DFT results

At the r2SCAN level, CuAu-ordered InGaSb2 (P-4m2) shows an atomic volume of 32.0 Å^3/atom. According to WC, Na2MoO4 (Fd-3m) has an atomic volume of 13.6 Å^3/atom. Measurements on it find a volume of 13.50 Å³/atom (298 K, diffraction). At the PBE+D3(BJ) level, ZrSnSe4 (#12) shows an atomic volume of 25.2 Å^3/atom. At the r2SCAN level, B3 AlAs shows an atomic volume of 22.9 Å^3/atom. Experimentally, AlAs (F-43m) has a volume of 22.67 Å³/atom (diffraction). At the PET-OMAD-S+D3(BJ) (machine-learned potential) level, HfZrS4 (P2/m) shows an atomic volume of 20.3 Å^3/atom. According to PET-OMat-S+D3(BJ) (machine-learned potential), ordered Hf0.75Zr0.25SiS (#107) has an atomic volume of 16.3 Å^3/atom. According to MACE-MPA-0 (machine-learned potential), SiGeN2O (P21) has an atomic volume of 13.2 Å^3/atom. At the PBE level, In5P2As2Sb (Imm2) shows an atomic volume of 29.5 Å^3/atom. At the PBE level, ordered Cs0.5K0.5Sn2Cl5 (#97) shows an atomic volume of 31.5 Å^3/atom. At the r²SCAN+D3(BJ) level, CdZn3S2O2 (Amm2) shows an atomic volume of 17.0 Å^3/atom. According to MACE-MPA-0 (machine-learned potential), R8 Ge has an atomic volume of 21.6 Å^3/atom. Measurements on Ge (Fd-3m) find a volume of 22.64 Å³/atom (298 K, diffraction). At the LDA level, As3P (#166) shows an atomic volume of 19.4 Å^3/atom. At the r2SCAN level, Ni3In2Sb2 (#12) shows an atomic volume of 18.0 Å^3/atom. According to r2SCAN, Nb4CN (#11) has an atomic volume of 13.9 Å^3/atom. At the PBE level, In6Al2SbAs7 (Amm2) shows an atomic volume of 28.8 Å^3/atom. According to PBE, Sn2Si4C5Ge (#6) has an atomic volume of 13.9 Å^3/atom. At the EAM (force field) level, TiCu (#187) (remark: doubtful: it relaxed to a cell whose proportions differ from the given one's by over 8%) shows an atomic volume of 15.1 Å^3/atom. Experimentally, TiCu (P4/mmm) has a volume of 14.08 Å³/atom (diffraction). At the PET-OMat-S (machine-learned potential) level, ordered Ge0.5SiSn0.5C (#8) shows an atomic volume of 15.4 Å^3/atom. According to PET-MAD-S 1.6 (machine-learned potential), Mg2Sb3 (#164) has an atomic volume of 28.1 Å^3/atom. At the PBE level, Ba2In2O5 (#46) shows an atomic volume of 17.7 Å^3/atom. Experimentally, it has a volume of 16.97 Å³/atom (diffraction). According to PBEsol, Zn5S4Se (Imm2) has an atomic volume of 19.8 Å^3/atom. According to PBE+D3(BJ), WSeTe (#186) has an atomic volume of 21.8 Å^3/atom. At the r2SCAN level, CsCdI2Br (#123) shows an atomic volume of 39.8 Å^3/atom. According to PET-OMat-S (machine-learned potential), Pt2Li3AgH4 (#5) (remark: doubtful) has an atomic volume of 10.6 Å^3/atom.